- HfZrGe<sub>2</sub>O<sub>8</sub> (space group Pm): MACE-MPA-0 (machine-learned potential) Hill shear modulus 94.25 GPa, aggregate Young's modulus Y (VRH) 243.5 GPa
- TaNbC<sub>2</sub> (space group P-6m2), at p = 3 GPa: r2SCAN+rVV10 (remark: doubtful) DOS(E<sub>F</sub>) 0.361 states/eV per atom, average electron speed at the Fermi level 4.650 10⁵ m/s
- rock-salt YS (space group Fm-3m): DFT-LDA c<sub>44</sub> 25.56 GPa, Poisson's ratio (Hill) 0.300, longitudinal acoustic velocity (polycrystalline average) 5.958 km s⁻¹, polycrystalline transverse sound velocity 3.184 km s⁻¹, θ<sub>D</sub>^el 391.5 K; vs experiment: C44 = 30 GPa, Poisson's ratio = 0.284 (NaCl type, polycrystal), longitudinal speed of sound = 5794 m/s (NaCl type, polycrystal), transverse speed of sound = 3.18 km/s (from the elastic constants, on a single crystal), Debye temperature = 358 K (single crystal, calorimetric, low-temperature specific heat)
- Heusler ZrCu<sub>2</sub>Al: DFT (PBEsol) a 6.175 Å, ρ<sub>calc</sub> 6.919 g/cc, nearest-neighbor distance averaged over all atoms 2.674 Å; vs experiment: a = 6.215 Å (Cu2MnAl type)